DFT results

monoclinic InAl3Ga2Se5S (Cm, monoclinic) / LDA / computed VBM–CBM gap 1.13 eV
hexagonal W2MoCrN4 (P-6m2, hexagonal) / r2SCAN / computed VBM–CBM gap 0.00 eV
tetragonal ordered Ga0.4Al0.6N (I4/mmm, tetragonal) / HSE06 / computed VBM–CBM gap 3.45 eV [experimental value: Ga0.4Al0.6N (alloy, P63mc): band gap 5.0 eV (film, 10 K, band-edge photoluminescence peak)]
orthorhombic RbAgO2 (Cmcm, orthorhombic), (100)-oriented surface, 4.6 Å thick / PBEsol / computed VBM–CBM gap 1.21 eV
rhombohedral RbBiF6 (R-3, rhombohedral), (11-20)-oriented surface, 11.7 Å thick / HISS / computed VBM–CBM gap 6.30 eV
monoclinic CdSrCa3O5 (Cm, monoclinic) / HSE06 / computed VBM–CBM gap 4.24 eV
Ta2W3, slab cut parallel to the (001) plane, t_film ≈ 8 Å, surface ∥ parent {100}_cubic / HSE06 / computed VBM–CBM gap 0.00 eV
chalcopyrite CdSiSb2, (110)-oriented surface, 4.5 Å thick / HSE06 / computed VBM–CBM gap 1.06 eV
rhombohedral Pt2NiAg (R-3m, rhombohedral), (11-20)-oriented surface, 4.1 Å thick / HSE06 / computed VBM–CBM gap 0.00 eV
rhombohedral ordered In0.25Al0.75P0.5Sb0.5 (R3m, rhombohedral), (11-20)-oriented surface, 8.4 Å thick / N12-SX / computed VBM–CBM gap 1.58 eV
rhombohedral Ta7Rh6 (R-3m, rhombohedral), (10-11)-oriented surface, 13.3 Å thick / r2SCAN / computed VBM–CBM gap 0.00 eV
LuSn2, slab cut parallel to the (001) plane, ~8 Å thick / HSE12s / computed VBM–CBM gap 0.00 eV
Pb3S2Se (C2/c) / HSE06 / computed VBM–CBM gap 0.86 eV
CdZn2Te3 (Cmc21), (100) surface, 13.1 Å film / HSEsol / computed VBM–CBM gap 2.44 eV
RuB, slab cut parallel to the (10-10) plane, thickness ~12 Å, P replacing the outermost B atoms / HSE06 / computed VBM–CBM gap 0.00 eV
monoclinic Y2Pd2Cu3 (C2/m, monoclinic), (110)-oriented surface, 7.7 Å thick / LDA / computed VBM–CBM gap 0.00 eV